We ran PBEsol on Ca$_2$Y$_2$CAs$_2$ (P-6m2, hexagonal) and found that its average DOS within approximately ±0.4 eV of the Fermi level is 0.182 states/eV per atom.
When a neutral Al-on-P antisite in AlPO4 (I-4) (under -1% of biaxial strain in the (001) plane, 30-atom cell, from the pure elements) is calculated with MACE-MPA-0 (machine-learned potential), the ΔE$_f$ is 4.39 eV.
When Mg$_5$ZnS$_2$Se$_3$Te (Pm, monoclinic) is calculated with r2SCAN, the calculated E$_{gap}$ is 2.11 eV.
We ran rev-vdW-DF2 on the (001) surface of ε-FeSi (P213) (11.1 Å film) (remark: doubtful) and found that its workfunction is 4.81 eV.
Experimentally, undoped PbSe0.5Te0.5 (alloy, Fm-3m) has a band gap of 0.3 eV (300 K, optical gap). We ran HSEsol on a neutral missing Se atom in ordered PbSe$_{0.5}$Te$_{0.5}$ (R-3m, rhombohedral) (28-atom supercell) (remark: doubtful) and found that its calculated largest spacing between adjacent energy levels near the Fermi level is 0.605 eV.
When Cd on the Al site (site 3 of 4) in W$_3$Al$_5$ (Pmmm, orthorhombic) (dopant: Cd, 5%) is calculated with r2SCAN, the a is 3.546 Å, the b lattice parameter is 4.196 Å, the lattice parameter c is 8.194 Å, the ⟨d$_{NN}$⟩ (dopant site, 12-fold coordination) is 2.848 Å and the volumetric strain based on volume per atom is 1.412 %.
We ran HSE06@PBE on the (010) surface plane of GaAl$_4$P$_4$As (Cm, monoclinic) (t$_{film}$ = 7.9 Å) and found that its conduction band minimum below the vacuum level is 3.97 eV.
When Al on the Pt site in a sheet of PtS$_2$ (dopant: Al, 8.33%) is calculated with PBE, the workfunction is 6.33 eV.
We ran r2SCAN+D3(BJ) on the (110) surface of BSb (F-43m) (9.2 Å film) (remark: doubtful) and found that its calculated direct gap E$_g$,dir is 1.187 eV.
We ran PBEsol on the (110) surface plane of KNaSe (F-43m, cubic) (t$_{film}$ = 10.3 Å) and found that its conduction band minimum below the vacuum level is 1.94 eV.
When a film, in (100) orientation, of Fe$_3$C (≈8 Å thick, Fe → Ru substitution at the outermost Fe sites) is calculated with r2SCAN, the average DOS within approximately ±0.2 eV of the Fermi level is 0.614 states/eV per atom, the spin polarization P close to the Fermi level is -23.15 % and the highest spin moment of any atom is 3.002 Bohr magnetons.
We ran PET-OMat-S (machine-learned potential) on Fe$_2$TaVO$_8$ (Amm2, orthorhombic) and found that its transverse elastic wave velocity in the polycrystal is 2.966 km s⁻¹ and its elastic-constant Debye temperature T$_D$ is 418.3 K.
Experiment gives TiC (NaCl type, Fm-3m) a formation enthalpy of -185 kJ/mol (298 K). We ran PBEsol on B3 TiC and found that its E$_f$ is -0.13 eV/atom.
When Li$_4$AlGa$_3$O$_8$ (P1, triclinic) is calculated with PBEsol, the electron effective mass is 0.42 m0.
When Mg2Cd2SeTe3 (Cm) is calculated with PBEsol, the bulk modulus B$_0$ is 40 GPa.
We ran PBE on the (110) surface of CsCl-type RuSi (Pm-3m) (10.4 Å film) and found that its surface energy per unit area is 1.62 J/m^2.
We ran PBEsol on GaBNSb (R3m) and found that its a is 3.465 Å, its lattice parameter c is 17.34 Å, its ρ$_{calc}$ is 5.978 g/cc, its average distance from each atom to its closest neighbor is 1.849 Å and its minimum nearest-neighbour distance is 1.541 Å.
We ran MACE-MPA-0 (machine-learned potential) on La substituting for Pa in Pa (Fm-3m) (1 in 27) and found that its substitutional energy is 0.89 eV.
We ran LDA on a nanosheet of CdI2-type FeCl$_2$ (1 ML) and found that its workfunction is 5.35 eV.
When the (11-20) surface of SrLi4CTe (R3m) (6.4 Å film) is calculated with PBE, the average distance from each atom to its closest neighbor is 2.333 Å, the slab thickness d between the centres of the outermost atoms is 5.861 Å and the minimum nearest-neighbour distance is 1.983 Å.
When a nanosheet of CuSnO$_2$ (P4mm, tetragonal) (1 ML) is calculated with SevenNet-l3i5 (machine-learned potential) (remark: doubtful: it includes the strain energy of another functional's geometry), the E$_f$ is -0.83 eV/atom.
We ran revPBE on Bi$_3$Sb (Fm-3m, cubic) (remark: doubtful) and found that its average DOS within approximately ±0.4 eV of the Fermi level is 0.607 states/eV per atom.
We ran PET-MAD-S 1.6 (machine-learned potential) on the (001) surface plane of CuAu$_2$ (C2/c, monoclinic) (t$_{film}$ = 6.8 Å) and found that its surface energy per unit area is 1.01 J/m^2.
When a sheet of SnSSe (Pm) (2 layers) is calculated with PET-OMat-S+D3(BJ) (machine-learned potential), the cleavage energy is 0.34 J/m^2.
We ran PBEsol on a neutral Cl vacancy in KCdCl3 (Pm-3m) (40-atom cell) and found that its mean radial displacement of the defect's first coordination shell (positive outward) is 0.064 Å and its largest displacement of a host atom is 0.429 Å.
When a nanosheet of beta-ZrNCl (2-layer) is calculated with LDA, the reciprocal of the direction-averaged inverse hole effective mass is 1.598 m0.
When Mg$_2$ZnO$_3$ (P2$_1$/m, monoclinic) is calculated with SevenNet-l3i5+D3(BJ) (machine-learned potential), the E$_f$ is -2.35 eV/atom.
When the (101) surface of SrCo2As2 (I4/mmm) (7.4 Å film) is calculated with MACE-MPA-0 (machine-learned potential), the surface energy per unit area is 0.94 J/m^2.
We ran PBE on TiCo (Pm-3m, cubic) and found that its magnetic moment per atom is 0.40 μ_B/atom.
When RbK5F6 (C2/m) is calculated with PET-MAD-S 1.6+D3(BJ) (machine-learned potential), the atomic volume is 19.0 Å³ per atom.
When the (100) surface plane of GeSc$_2$Se$_2$Te$_2$ (Imm2, orthorhombic) (t$_{film}$ = 5.6 Å) is calculated with optB88-vdW (remark: doubtful: it includes the strain energy of another functional's geometry), the surface energy per unit area is 0.28 J/m^2.
When the (001) surface plane of Ta$_3$Ge$_4$Si$_2$ (C2, monoclinic) (t$_{film}$ = 20.0 Å) is calculated with PBEsol, the workfunction is 4.38 eV.